DFT results

Q: What does DFT-PBE give for fluorine incorporated on the oxygen sublattice ($\mathrm{F_{O}}$) in ilmenite LiNbO$_3$ (1-in-24 replacement)?
A: The net spin moment of the cell is 1 μB and the largest spin moment on one atom is 0.356 μB.

Task: estimate the DFT-PBEsol result for the (11$\bar{2}$0) face of O3-KCrS$_2$ (3.6 Å thin film).
Answer: computed band gap 0.00 eV

Q: What does RPBE give for MgSn$_2$ZnO$_4$ (space group P4/mmm)?
A: The formation energy is -1.08 eV/atom.

Q: What does CHGNet 0.3.0 (machine-learned potential) give for SrCo2As2 (space group I4/mmm)?
A: The volume is 18.5 Å³/atom.

Q: What does PBE+D3(BJ) give for zinc-blende AlAs?
A: The volume is 22.8 Å³/atom.
Measurements on it find a volume of 22.67 Å³/atom (diffraction).

Task: estimate the PET-MAD-S 1.6 (machine-learned potential) result for In$_2$Ga$_3$As$_3$N$_2$ (space group C2).
Answer: bulk modulus 87 GPa

Q: What does DFT-PBEsol give for the (110) face of WMoGe$_2$Si$_2$ (space group P4mm) (7.0 Å thin film)?
A: The work function is 4.29 eV.

Task: estimate the DFT-PBE result for a neutral copper interstitial defect ($\mathrm{Cu_{i}}$) in Ba$_2$SbVO$_6$ (space group P4/mmm) (supercell of 30 atoms).
Answer: largest shift of a host atom 0.485 Å

Task: estimate the DFT-r2SCAN result for a slab model of the (001) surface of NiGe (thickness ≈ 12 Å, Al substituted for the outermost Ge).
Answer: density of states within about 0.2 eV of the Fermi level 0.297 states/eV per atom

Task: estimate the DFT-r2SCAN result for a freestanding sheet of MgBrI (space group P3m1) (N = 2 layers) (remark: doubtful).
Answer: ionization energy 6.48 eV

Task: estimate the TPSS result for rock-salt HfN.
Answer: density of states within about 0.4 eV of the Fermi level 0.287 states/eV per atom

Q: What does GLLB-SC give for a freestanding sheet of BiInSe$_3$ (space group R3m) (N = 3 layers)?
A: The mean electron effective mass is 0.38 m_e.

Task: estimate the GW (G₀W₀@PBE) result for Ba$_2$ZrTiO$_6$ (space group Fm$\bar{3}$m).
Answer: computed band gap 3.73 eV
As measured, Ba2ZrTiO6 (alloy, Pm-3m) has a band gap of 3.3 eV (diffuse reflectance).

Q: What does DFT-r2SCAN give for a freestanding sheet of HfO$_2$ (space group P$\bar{3}$m1) (N = 2 layers)?
A: The ionization energy is 8.25 eV.

Task: estimate the DFT-PBEsol result for hexagonal-diamond Ge.
Answer: lattice constant a 4.006 Å and lattice constant c 6.604 Å
Experimentally, Ge (P63/mmc) has a = 3.986, c = 6.577 Å (nanostructure, synchrotron X-ray diffraction).

Task: estimate the DFT-PBEsol result for Sn$_2$PbO$_4$ (space group P4$_2$/mbc) (remark: doubtful: the gap is so narrow that the bands may be inverted).
Answer: mean electron effective mass 0.23 m_e

Task: estimate the DFT-r2SCAN result for a sheet of Ga8TeSe3S4.
Answer: hole mass (harmonic mean over directions) 0.287 m_e

Task: estimate the revPBE result for Ti$_2$CN (space group P4/mmm).
Answer: density of states within about 0.2 eV of the Fermi level 0.309 states/eV per atom and mean Fermi velocity 6.085 10⁵ m/s

Task: estimate the PET-OMat-S (machine-learned potential) result for the (100) face of Pt$_5$PdSi$_3$ (space group C2) (6.1 Å thin film).
Answer: surface energy 1.30 J/m2

Task: estimate the DFT-PBE result for a slab model of the (110) surface of InAs (thickness ≈ 9 Å).
Answer: computed band gap 0.75 eV

Q: What does DFT (LDA) give for Ge$_9$Si (space group Cm)?
A: The lattice constant a is 6.865 Å, the lattice constant b is 3.964 Å and the lattice constant c is 16.34 Å.

Q: What does DFT-r2SCAN give for TiAu$_4$ (space group I4/m) (remark: doubtful: it includes the strain energy of another functional's geometry)?
A: The formation energy is -0.28 eV/atom.

Q: What does rev-vdW-DF2 give for a neutral selenium vacancy defect ($\mathrm{Vac_{Se}}$) (site 2 of 5) in W$_2$Mo$_2$S$_3$Se$_5$ (space group Pm) (pure-element reservoirs, 24-atom supercell) (remark: doubtful: it includes the strain energy of another functional's geometry)?
A: The formation energy is 2.77 eV.

Task: estimate the revPBE result for a slab model of the (100) surface of NaFeAs (thickness: approx. 8 Å, indexing: ordered cell, substitution: Sn for outermost As).
Answer: computed band gap 0.00 eV

Task: estimate the DFT (LDA) result for Cu$_3$AgCl$_4$ (space group P$\bar{4}$3m) (remark: doubtful: it includes the strain energy of another functional's geometry).
Answer: energy of mixing from CuCl and AgCl in the F-43m structure 9.238 meV/atom

Task: estimate the DFT (LDA) result for Mg4I5Br3 (space group Cm).
Answer: mean electron effective mass 0.24 m_e

Q: What does WC give for a freestanding sheet of epsilon-MoO$_3$ (1 ML)?
A: The computed smallest direct gap is 2.532 eV.
Experimentally, MoO3 (orthorhombic alpha-MoO3, Pnma) has a smallest direct gap of 3.2 eV (nanostructure, diffuse reflectance spectroscopy).

Q: What does TPSS give for the (11$\bar{2}$0) face of LiBiO$_3$ (space group R$\bar{3}$c) (8.2 Å thin film)?
A: The computed band gap is 0.27 eV.
As measured, bulk LiBiO3 (Pccn) has an optical gap of 1.8 eV (diffuse reflectance).

Q: What does DFT-PBE give for the (11$\bar{2}$0) face of VWCN (space group R3m) (7.6 Å thin film)?
A: The work function is 4.20 eV.

Task: estimate the vdW-DF-cx result for the (100) face of AuPS$_4$ (space group I$\bar{4}$) (16.4 Å thin film).
Answer: computed smallest direct gap 0.243 eV

Task: estimate the DFT-r2SCAN result for the (010) face of RuIrO$_4$ (space group Cmmm) (12.6 Å thin film).
Answer: surface energy 1.57 J/m2

Q: What does DFT-PBEsol give for SnGeSi$_6$O$_{16}$ (space group C2/m)?
A: The density is 4.944 g/cm³, the mean distance to the nearest neighbour is 1.798 Å, the lattice constant a is 12.06 Å, the lattice constant b is 5.590 Å, the lattice constant c is 8.574 Å and the β of the conventional cell is 134.3 °.